Computed values

Within PBEsol, CaAl2SiS6 in Cmce, orthorhombic is found to have an incompressibility of 36 GPa.
Cs4Mg3Cl10 in Cmce, orthorhombic was studied in r2SCAN, where its incompressibility equals 19 GPa.
LiVO3 in R3c was studied in PBEsol, where its incompressibility equals 105 GPa.
disodium ditungstate in Ima2, orthorhombic was studied in r2SCAN, where its incompressibility equals 99 GPa.
Ca3Mn2W2O12 in P1 was studied in r²SCAN+U, where its incompressibility equals 143 GPa.
Within r2SCAN, Na5Sr6Mg7 in P-3m1, trigonal is found to have an incompressibility of 18 GPa.
Within r²SCAN+rVV10, RaPrCuS3 in Pnma, orthorhombic is found to have an incompressibility of 50 GPa.
CdZnI4 in I41cd was studied in r2SCAN, where its incompressibility equals 6 GPa.
K2BaTe in I4/mmm, tetragonal was studied in r²SCAN+rVV10, where its incompressibility equals 9 GPa.
Na5AgP6O18 in P1, triclinic was studied in r²SCAN+rVV10, where its incompressibility equals 53 GPa.
Within r2SCAN, YMnNbO6 in Cm, monoclinic is found to have an incompressibility of 145 GPa.
ErCl3 in C2/m was studied in r²SCAN+rVV10, where its incompressibility equals 14 GPa.
Within r2SCAN, LiSrAlSb2 in P3m1, trigonal is found to have an incompressibility of 40 GPa.
MgMo2N4H2 in P-3m1, trigonal was studied in r²SCAN+rVV10, where its incompressibility equals 130 GPa.
MgCd2Sb6 in F222, orthorhombic was studied in r²SCAN+rVV10, where its incompressibility equals 35 GPa.
Li5Pd4Pt in P-6m2 was studied in r2SCAN, where its incompressibility equals 95 GPa.
Mg2Hg2Te3I2 in P-3m1 was studied in r²SCAN+rVV10, where its incompressibility equals 24 GPa.
Experimentally, HfN (rock salt, Fm-3m) has a bulk modulus of 306 GPa. Within r2SCAN, hafnium(III) nitride in P63/mmc, hexagonal is found to have an incompressibility of 279 GPa.
FeNiGe2P6 in C2, monoclinic was studied in r2SCAN, where its incompressibility equals 118 GPa.
Within r2SCAN, Cs3Bi2NbV2O12 in Cc, monoclinic is found to have an incompressibility of 33 GPa.
LiMgMn2GeAs in P4/nmm was studied in r2SCAN, where its incompressibility equals 56 GPa.
Within r²SCAN+rVV10, Ba6HfTe4S6 in P-3, trigonal is found to have an incompressibility of 30 GPa.
Nb7MoC8 in Fm-3m, cubic was studied in r2SCAN, where its incompressibility equals 316 GPa.
Within r2SCAN, Ta3MoC4 in Pm-3m, cubic is found to have an incompressibility of 341 GPa.
Ti3Bi in R-3c, rhombohedral was studied in PBEsol, where its incompressibility equals 114 GPa.
Within r²SCAN+rVV10, ordered Ba0.75Ca0.25CeAs2 in R-3m, rhombohedral is found to have an incompressibility of 59 GPa.
Within r2SCAN, Hf2TiRhIr2BiSb2 in I-4m2, tetragonal is found to have an incompressibility of 158 GPa.
ScGe2 in Cmcm was studied in r2SCAN, where its incompressibility equals 86 GPa.
Within r2SCAN, Mg2BN2Cl in R-3m, rhombohedral is found to have an incompressibility of 83 GPa.
Within r2SCAN, β-trilithium tantalate is found to have an incompressibility of 102 GPa.
InGeAsS in R3m, rhombohedral was studied in r²SCAN+rVV10, where its incompressibility equals 33 GPa.
Measurements on GeSe (Pnma) find a bulk modulus of 37.9 GPa. α-GeSe in Pnma was studied in r2SCAN, where its incompressibility equals 23 GPa.